DFT results

With r2SCAN, we obtain for Sr4Cl5F3 (P-43m) a density ρ of 3.318 g/cm³, a ⟨dNN⟩ of 2.849 Å, a lattice constant a of 6.639 Å and a mean Sr-site bond distance (CN = 8) of 2.876 Å.

Calculations on In2Al3NSb4 (R3m) with r2SCAN (remark: doubtful: it includes the strain energy of another functional's geometry) yield a heat of formation of -0.04 eV atom⁻¹.

Calculations on InB2N2Sb (Cm) with PBEsol yield a density ρ of 4.982 g/cm³, a ⟨dNN⟩ of 1.723 Å, a lattice constant a of 9.703 Å, a unit-cell edge length b of 2.630 Å, a c of 7.763 Å and a conventional unit cell angle β of 105.7 deg.

With PBE, we obtain for BaSrHf2O6 (P4/mmm) (+1% uniaxial strain along [110]) (remark: doubtful: the cells may differ in a second way, such as a distortion that only some of them made, so their differences needn't come from the stated change) a calculated Eg of 3.71 eV.

With HSE06@PBE, we obtain for ordered Mg0.25Cd0.5Zn0.25Te (P3m1) a calculated lowest direct bandgap of 1.798 eV.

Calculations on B2 YAu with PET-OMat-S (machine-learned potential) yield a Hill-averaged shear modulus GH of 26.44 GPa, a Hill Young's modulus EH of 71.58 GPa, a stiffness matrix element C11 of 111.4 GPa, a stiffness matrix element C12 of 66.68 GPa, a stiffness matrix element C44 of 29.57 GPa and a Poisson's ratio (Hill) of 0.354.

Calculations on zinc(II) fluoride (Fm-3m) with PBE yield a density ρ of 5.253 g/cm³, a ⟨dNN⟩ of 2.198 Å, a lattice constant a of 5.075 Å and a mean Zn-site bond distance (CN = 8) of 2.198 Å. Measurements on ZnF2 (tetragonal, P42/mnm) find a density of 4.95 g/cm³.

Calculations on CoIrNi2Si8 (R-3m) (-2% uniaxial strain along [0001]) with PET-OMAD-S (machine-learned potential) yield a cell volume per atom of 13.3 Å³/atom.

With PBE0@PBE, we obtain for GaAl2P3 (C222) (-2% equibiaxial strain in (010)) a calculated lowest direct bandgap of 2.734 eV.

With PBEsol, we obtain for ordered Sc0.4In0.2Al0.4N (Immm) (under an applied pressure of 6 GPa) a calculated Eg of 1.28 eV.

With Stillinger-Weber (force field), we obtain for cadmium(II) telluride (+1.5% equibiaxial strain in (001)) a cell volume per atom of 35.0 Å³/atom. In the lab, unstrained CdTe (F-43m) shows a volume of 34.01 Å³/atom (diffraction).

Calculations on MgCu3O4 (Amm2) with revPBE (remark: doubtful: it includes the strain energy of another functional's geometry) yield a heat of formation of -0.92 eV atom⁻¹.

Calculations on tellurium (Pm-3m) with LDA yield a N(EF) of 0.567 states/eV per atom and an average electron speed at the Fermi level of 15.78 10⁵ m/s.

Calculations on Sc3In2N5 (C2/m) with RPBE yield a cell volume per atom of 12.5 Å³/atom.

With PBE, we obtain for a 2D form of Sn3Se4S2 a conduction band minimum below the vacuum level of 5.12 eV.

Calculations on In4Se3S (R3m) (-2.4% biaxial strain in the (0001) plane) with r2SCAN+D3(BJ) yield a conduction-band effective mass of 0.13 m_0.

Calculations on ordered Hf0.25Ti0.25Zr0.5O2 (I-42m) (+0.75% equibiaxial strain in (001)) with r2SCAN (remark: without LO-TO splitting) yield a maximum zone-center phonon frequency (no LO-TO splitting) of 741 cm⁻¹.

Calculations on nickel (-0.8% strain applied along the [001] axis) with SCAN yield a calculated Eg of 0.00 eV. Experimentally, unstrained Ni (Fm-3m) has a band gap of 0 eV (a metal, no gap).

Calculations on SrCaZrCrO6 (Pmmm) with PBEsol yield a heat of formation of -2.86 eV atom⁻¹.

With MACE-MPA-0 (machine-learned potential), we obtain for Fe2CoPd3Ni2 (Pmmm) a minimum optical phonon frequency ω_min at the Γ point (imaginary modes negative) of 110.5 cm⁻¹.

Calculations on L12 TiPd3 (Pm-3m) with PBE yield a cell volume per atom of 15.1 Å³/atom. In the lab, TiPd3 (Pm-3m) shows a volume of 13.94 Å³/atom (diffraction).

With GFN1-xTB (tight binding), we obtain for CuPt-ordered GaP0.5As0.5 a bulk modulus B of 63 GPa.

With SevenNet-l3i5 (machine-learned potential), we obtain for wurtzite-derived magnesium germanium nitride (+1.5% strain along [001], no Poisson relaxation) a strain energy Es of 2.239 meV/atom and a stress along the uniaxial loading direction (positive for tension) of 3.941 GPa.

Calculations on CoPtPdZn (Pmm2) (+2% biaxial strain in the (100) plane) with r2SCAN (remark: doubtful: it includes the strain energy of another functional's geometry) yield a strain energy Es of 19.01 meV/atom.